First-principles data

compound & space group & experimental value & functional & E$_{form}$ [eV/atom] \\
\hline
BaSrCaWO6 & P222 & - & r²SCAN & -3.05 \\
tetragonal Ta$_{4}$GaP & #124 & - & r²SCAN & -0.53 \\
tetragonal Na$_{4}$HfTe$_{4}$ & #121 & - & r²SCAN+rVV10 & -0.98 \\
orthorhombic La$_{6}$AgSi$_{2}$ & #71 & - & r²SCAN & -0.43 \\
YZrZn4 & Pmmm & - & r²SCAN & -0.37 \\
Cu2MnTeO6 & R3 & - & r²SCAN+U & -1.19 \\
PdPtCu2 & Cmmm & - & r²SCAN & -0.14 \\
rhombohedral SrSc$_{2}$Ir$_{9}$ & #166 & - & r²SCAN & -0.45 \\
RhRuTe6 & P-1 & - & r²SCAN+rVV10 & -0.25 \\
NaCa3MgFeSi4O14 & P1 & - & r²SCAN+U & -3.05 \\
Be2CoCl6 & C2/c & - & r²SCAN+U & -1.42 \\
orthorhombic YZn$_{3}$ & #59 & YZn3 (Pnma): formation enthalpy -158.2 kJ/mol (powder, 298 K, zinc vapour pressure by dew point) & r²SCAN & -0.37 \\
monoclinic RbZrP$_{2}$Se$_{7}$ & #5 & - & r²SCAN+rVV10 & -0.69 \\
ScMgZn4 & F-43m & - & r²SCAN & -0.26 \\
Rb4PuO4 & C2/m & - & r²SCAN+rVV10 & -2.06 \\
monoclinic Sr$_{2}$ZrSnO$_{6}$ & #14 & - & r²SCAN & -3.05 \\
orthorhombic Cr$_{5}$Rh$_{6}$As & #71 & - & r²SCAN & -0.25 \\
orthorhombic Ba$_{6}$MgIn$_{5}$ & #65 & - & r²SCAN & -0.45 \\
triclinic MnTi$_{3}$Sb$_{2}$(PO$_{4}$)$_{6}$ & #1 & - & r²SCAN+U & -2.51 \\
tetragonal CrGeRuO$_{6}$ & #102 & - & r²SCAN+U & -1.76 \\
tetragonal SrAuIn$_{3}$ & #107 & - & r²SCAN & -0.56 \\
orthorhombic ScWMn & #74 & - & r²SCAN & 0.05 \\
cubic HfVCo$_{4}$ & #216 & - & r²SCAN & -0.13 \\
tetragonal Rb$_{2}$AuO$_{2}$ & #139 & - & r²SCAN+rVV10 & -1.05 \\
HfPd4Pt4 & I4/mmm & - & r²SCAN & -0.52 \\
orthorhombic Zn$_{7}$O$_{2}$(AsO$_{6}$)(AsO$_{4}$) & #74 & - & r²SCAN & -1.57 \\
monoclinic Mg$_{2}$MnIn$_{3}$S$_{8}$ & #12 & - & r²SCAN & -1.04 \\
Mg4ZrZn5 & P4/mmm & - & r²SCAN & -0.13 \\
monoclinic Y$_{2}$NiGa$_{3}$ & #8 & - & r²SCAN & -0.70 \\
tetragonal Y$_{2}$NiCuC & #123 & - & r²SCAN & -0.33 \\
orthorhombic pentafluorophenylsilver & #63 & - & r²SCAN+rVV10 & -0.67 \\
cubic Pt$_{2}$CuZn & #225 & - & r²SCAN & -0.41 \\